DFT results

With MACE-MPA-0+D3(BJ) (machine-learned potential), we obtain for LaPtI (#164) (remark: without LO-TO splitting) a highest-frequency Γ mode without LO–TO splitting of 161 cm-1.
With HISS+SOC, we obtain for wurtzite CdS (P63mc) (-2.25% uniaxial strain along [1-100], other dimensions held) (remark: without LO-TO splitting) a highest-frequency Γ mode without LO–TO splitting of 317 cm-1. Experimentally, CdS (F-43m) has a highest zone-centre phonon of 246 cm⁻¹ (film, 4.1 nm, 100 K, in situ resonant Raman).
Calculations on BaIrNiZn (#160) with LDA yield an average DOS within approximately ±0.2 eV of the Fermi level of 0.542 states/eV per atom and an average Fermi velocity of 3.681 10⁵ m/s.
Calculations on solid hydrogen peroxide (HO) (at 2 GPa) with r2SCAN+D3(BJ) (remark: without LO-TO splitting) yield a highest-frequency Γ mode without LO–TO splitting of 3315 cm-1.
Calculations on RbBiSe2 (#166) with PBEsol yield a B_0 of 35 GPa.
Calculations on SrPtO3 (Cmcm) with HSE06 yield a theoretical minimum direct band gap of 2.900 eV, an isotropic shear modulus μ (Hill approximation) of 81.27 GPa, a Young's modulus E in the Hill approximation of 209.5 GPa, a Voigt-Reuss-Hill Poisson ratio ν_VRH of 0.289, an isotropic aggregate V_P of 5.542 km/s and a v_t (polycrystal) of 3.020 km/s.
Calculations on Sn2S3Te (#164) (+1% biaxial strain in the (0001) plane) with r2SCAN+rVV10+SOC yield a strain energy of 2.067 meV/atom and a half-trace of the in-plane stress tensor (compression negative) of 1.274 GPa.
Calculations on NaBO2 (Cmc21) (-3% uniaxial strain along [010]) with vdW-DF3-opt2 yield a strain energy of 1.793 meV/atom and a uniaxial tensile stress (negative in compression) of -1.455 GPa.